Computed values

According to DFT (PBEsol), β-cristobalite silicon dioxide (I-42d) (-2.4% isotropic strain within the (100) plane) has a volume per atom of 14.3 A^3/atom. Measurements on unstrained SiO2 (P3121) find a volume of 12.56 Å³/atom (diffraction). According to PET-OMat-S (machine-learned potential), intermetallic VAu2 (Cmcm) has a volume per atom of 16.8 A^3/atom. In the lab, it shows a volume of 15.93 Å³/atom (diffraction).